Calculated properties

compound  symmetry  system  observed  functional  result
RhNiAl2  P4/mmm  -  -  DFT-PBEsol  V/N 12.5 A^3/atom
TiNiSi  F-43m, no. 216  [001] axis strained uniaxially by +1.2%  -  GW (G0W0@PBE)  calculated smallest direct gap 2.062 eV
PdTe2  P-3m1  at 3 GPa  PdTe2 (P-3m1) at ambient pressure: plasma energy 4.5 eV (in the basal plane, 10 K, infrared reflectivity); PdTe2 (P-3m1): plasma energy 4.5 eV (roughly, in the basal plane, at a low temperature, from the optical conductivity's spectral weight, on a single crystal)  DFT-PBEsol  DOS within ~0.2 eV of E_F 0.473 states/eV per atom; average Fermi velocity 7.073 10⁵ m/s; unscreened plasma energy averaged over polarisation directions 6.139 eV; intraband plasma energy for polarisation parallel to the basal plane 6.291 eV; c-axis Drude plasma frequency 5.823 eV; bulk resistivity × MFP, directional mean 12.06 10⁻¹⁶ Ω m²
CaNi2Ge2  I4/mmm  -  -  PET-OMAD-S (machine-learned potential)  C44 45.33 GPa; Poisson's ratio (Voigt–Reuss–Hill average) 0.323; isotropic aggregate V_P 4.787 km/s; speed of sound (shear waves, polycrystal) 2.448 km/s; elastic Debye temperature θ_D 323.6 K
CuAu-ordered GaAlAs2  P-4m2  +1.6% uniaxial strain along [001], other dimensions held  -  DFT-r2SCAN  m_e* 0.16 m_0
ordered Mg0.5Zn0.5Te  P-4m2, no. 115  biaxial ε_∥ = -4.5%, (001) plane  -  LAK  total energy per atom referenced to zero strain 26.68 meV per atom; average in-plane stress (σ_xx + σ_yy)/2 (tensile > 0) -3.010 GPa
MgZn2S3  I-4m2  on the lattice of CdZn2S3  -  DFT-PBEsol  m_e* 0.19 m_0
ordered Si0.5Sn0.5  R-3m, no. 166  -  -  revTPSS  V/N 26.8 A^3/atom
zinc-blende CdSe  F-43m  -  band gap 1.7 eV (sphalerite, 300 K, direct)  GW (G0W0@PBE)  calculated smallest direct gap 1.289 eV
Ti2InC MAX phase  -  -  resistivity 20 μΩ cm (300 K)  DFT-PBEsol  phonon-limited basal-plane resistivity at 300 K 8.544 uOhm cm; phonon contribution to the c-axis resistivity at 300 K 38.48 uOhm cm; electron-phonon coupling constant λ 0.127; electronic mean free path at T = 300 K 18.71 nm
BaCu2Se2  I4/mmm, no. 139  -  volume 21.52 Å³/atom (diffraction)  PW91  V/N 22.1 A^3/atom
wurtzite beryllium selenide  -  -  BeSe (F-43m): band gap 4.2 eV  HSE06@PBE  calculated energy gap 4.02 eV
NiCuGa  P3m1, no. 156  using the NiCuAl cell parameters  -  RPBE  DOS within ~0.2 eV of E_F 0.549 states/eV per atom; average Fermi velocity 4.861 10⁵ m/s
vacancy-ordered double perovskite Rb2SnBr6  Fm-3m  -  -  DFT-r2SCAN  V/N 34.5 A^3/atom
TiMo  Pm-3m, no. 221  -  -  PET-OMAD-S (machine-learned potential)  V/N 15.3 A^3/atom
wurtzite boron phosphide  -  -  BP (zincblende, F-43m): electron mass 0.67 m_e (300 K)  DFT-PBEsol  m_e* 0.34 m_0